Calculated properties

MACE-MPA-0 (machine-learned potential) gives CdMgGe2O6 (R3, rhombohedral) a lowest optical phonon at the zone centre (negative if imaginary) of 129.4 cm⁻¹.
HSE06@PBE predicts that ordered W0.25Mo0.75S2 (P-6m2, hexagonal) (ε_biax = +1% in the (0001) plane) has a calculated smallest direct gap of 2.012 eV.
AM05 predicts that ZrGeO4 (Cmmm, orthorhombic) has a volume of 11 Å³/atom. Measurements on ZrGeO4 (I41/a) find a volume of 10.41 Å³/atom (diffraction).
DFT (PBE) gives TaNbMn2Ru4 (R-3m, rhombohedral) a lattice constant a of 4.380 Å, a lattice constant c of 21.46 Å, a density of 11.01 g/cm³, a mean distance to the nearest neighbour of 2.681 Å, a shortest distance from Ru to its first shell of neighbours of 2.680 Å and a longest distance from Ru to its first shell of neighbours of 2.684 Å.
DFT (PBE) gives cubic perovskite RbPbI3 a calculated smallest direct gap of 1.269 eV.
PET-MAD-S 1.6 (machine-learned potential) gives 4H-Si (P63/mmc, hexagonal) a volume of 20 Å³/atom. In experiments on Si (Fd-3m), the volume is 20.02 Å³/atom (300 K, diffraction).
PET-OMat-S (machine-learned potential) predicts that Zr3Mo2N5 (R-3m, rhombohedral) has a volume of 11 Å³/atom.
rSCAN predicts that Li3PS2Se2 (Fmm2, orthorhombic) (under uniaxial strain of -3% in the [001] direction) has a calculated band gap of 2.0 eV.